We ran LDA on Ag₃Cu₃Ga₂ (No. 47) and found that its N(E) within ~0.2 eV of EF is 0.311 states/eV per atom.
When ordered Ta₀.₃Nb₀.₇ (No. 12) is calculated with r²SCAN+rVV10, the N(E) within ~0.2 eV of EF is 1.358 states/eV per atom.
We ran r²SCAN on LiYbSn (No. 187) (in the LiYbPb lattice) and found that its N(E) within ~0.2 eV of EF is 0.405 states/eV per atom.
We ran HSE on TaW₃Cu₂ (No. 65) (under uniaxial strain of +3% in the [010] direction, other dimensions fixed) and found that its N(E) within ~0.2 eV of EF is 0.595 states/eV per atom, its strain energy Es is 15.06 meV/atom and its uniaxial stress (+ tensile, − compressive) is 10.40 GPa.
We ran LDA on TiRu₂Ni₃Al₄ (No. 99) and found that its N(E) within ~0.2 eV of EF is 0.481 states/eV per atom.
When CoPdTi₂ (No. 6) is calculated with r²SCAN, the N(E) within ~0.2 eV of EF is 0.767 states/eV per atom and the avg. Fermi velocity vF is 2.596 10⁵ m/s.
We ran LDA on LiMnAs (No. 129) (in the CrMnAs lattice) and found that its N(E) within ~0.2 eV of EF is 0.625 states/eV per atom, its spin polarization around the Fermi energy is -40.36 %, its highest spin magnetic moment among all atomic sites is 2.487 μ_B, its magnetocrystalline anisotropy energy E_MCA (positive favors an easy axis) is -0.203 meV/atom, its Ku is -2.496 MJ/m³ and its μ_orb of the most magnetic element is 0.037 μ_B. In experiments on unstrained LiMnAs (tetragonal, antiferromagnetic, P4/nmm), the ordered moment is 3.72 μB (for Mn, 1.6 K, neutron powder diffraction).
We ran rev-vdW-DF2 on 2H-NbS₂ (No. 194) (-0.75% axial strain in the [11̄00] direction) and found that its N(E) within ~0.2 eV of EF is 0.892 states/eV per atom, its strain energy Es is 0.576 meV/atom and its uniaxial stress (+ tensile, − compressive) is -1.208 GPa.
We ran TM on Zr₂Co₂Ni (No. 71) (-0.8% (001) biaxial strain) and found that its N(E) within ~0.2 eV of EF is 1.148 states/eV per atom.
We ran LDA on Hf₃Rh₄Ni (No. 123) (in the Ti₃Rh₄Ni lattice) (remark: doubtful: the average over energy may be far from the value at the Fermi level itself, and can even change the other way) and found that its N(E) within ~0.2 eV of EF is 0.433 states/eV per atom.
We ran r²SCAN on CuSi (F-43m) and found that its N(E) within ~0.2 eV of EF is 0.590 states/eV per atom, its avg. Fermi velocity vF is 9.224 10⁵ m/s and its energy relative to the Immm phase is 626.8 meV/atom.
When DyFe₃B₂ (No. 191) (+6.75% shear, axes [112̄0] and [0001]) is calculated with GGA-PBEsol, the N(E) within ~0.2 eV of EF is 1.419 states/eV per atom, the spin polarization around the Fermi energy is -60.59 %, the highest spin magnetic moment among all atomic sites is 4.787 μ_B, the strain energy Es is 21.64 meV/atom and the shear stress component is 9.548 GPa.
When Pd3In2 (P-3m1) is calculated with r²SCAN, the N(E) within ~0.2 eV of EF is 0.450 states/eV per atom.
When ordered LaAu₂ZnAl₀.₅Ga₀.₅ (No. 21) (+1.8% shear, axes [100] and [010]) is calculated with optB88-vdW (remark: doubtful: the k-mesh, or the interpolation on it, may be too coarse), the N(E) within ~0.2 eV of EF is 0.662 states/eV per atom.
When Ni₂Co₄Al₃ (No. 164) (in the Ti₂Co₄Al₃ lattice) is calculated with vdW-DF-cx+SOC, the N(E) within ~0.2 eV of EF is 1.300 states/eV per atom, the highest spin magnetic moment among all atomic sites is 1.205 μ_B and the maximum on-site orbital magnetic moment (absolute value) is 0.070 μ_B.
When PbHgS₂ (No. 12) is calculated with r²SCAN, the N(E) within ~0.2 eV of EF is 0.042 states/eV per atom.
We ran HSE on fluorite-type PtAl₂ (+1% axial strain in the [111] direction) and found that its N(E) within ~0.2 eV of EF is 0.320 states/eV per atom, its avg. Fermi velocity vF is 12.24 10⁵ m/s, its strain energy Es is 0.984 meV/atom and its uniaxial stress (+ tensile, − compressive) is 1.428 GPa.
We ran LDA (VWN) on PtAu₄Mg₄ (No. 139) (in the PtAu₄Ag₄ lattice) and found that its N(E) within ~0.2 eV of EF is 0.378 states/eV per atom.
When Pt (No. 166) is calculated with WC, the N(E) within ~0.2 eV of EF is 1.839 states/eV per atom and the avg. Fermi velocity vF is 3.493 10⁵ m/s.
We ran OFR2 on ordered Zr₀.₅Ti₀.₅SeTe (No. 164) and found that its N(E) within ~0.2 eV of EF is 0.472 states/eV per atom.
When In3Ag2Co2Sb3 (P3m1) is calculated with HSEsol, the N(E) within ~0.2 eV of EF is 0.355 states/eV per atom.
When Ti₂Cu₃Ag₃ (No. 25) (+1.2% (001) biaxial strain) is calculated with r²SCAN, the N(E) within ~0.2 eV of EF is 0.684 states/eV per atom, the strain energy Es is 2.610 meV/atom and the ⟨σ∥⟩ (tension positive) is 2.410 GPa.
We ran LDA on Ba2AgAuIn (Imm2) (+2.4% uniaxial strain along [010], other dimensions held) and found that its N(E) within ~0.2 eV of EF is 0.695 states/eV per atom.
When Nb3WMo3 (Fmm2) is calculated with EV93, the N(E) within ~0.2 eV of EF is 0.626 states/eV per atom.
We ran N12 on Ni₆CuAu (No. 10) and found that its N(E) within ~0.2 eV of EF is 1.423 states/eV per atom, its spin polarization around the Fermi energy is -72.15 % and its highest spin magnetic moment among all atomic sites is 0.480 μ_B.
We ran MS1 on Cr₃W₃Ge₂ (No. 155) and found that its N(E) within ~0.2 eV of EF is 0.619 states/eV per atom.
We ran LAK on Pd3Cu3Au2 (Cmmm) and found that its N(E) within ~0.2 eV of EF is 0.363 states/eV per atom.
When Ru₂NiCu₂Al₅ (No. 8) is calculated with GGA-PBEsol, the N(E) within ~0.2 eV of EF is 0.463 states/eV per atom.
We ran vdW-DF2 on Sr2HfIrO6 (C2/m) (at 10 GPa) and found that its N(E) within ~0.2 eV of EF is 0.471 states/eV per atom, its spin polarization around the Fermi energy is -61.56 % and its highest spin magnetic moment among all atomic sites is 0.589 μ_B.
We ran GGA-PBEsol on Li5Ge (R32) and found that its N(E) within ~0.2 eV of EF is 0.343 states/eV per atom.
When Pt₅InGe (No. 123) ((001) biaxial strain, ε∥ = +1.5%, ε⊥ = 0) is calculated with HSE, the N(E) within ~0.2 eV of EF is 0.354 states/eV per atom, the strain energy Es is 10.36 meV/atom and the ⟨σ∥⟩ (tension positive) is 6.505 GPa.
When Hf₂ZrN₂ (No. 160) (at 2.5 GPa) is calculated with HSE, the N(E) within ~0.2 eV of EF is 0.215 states/eV per atom.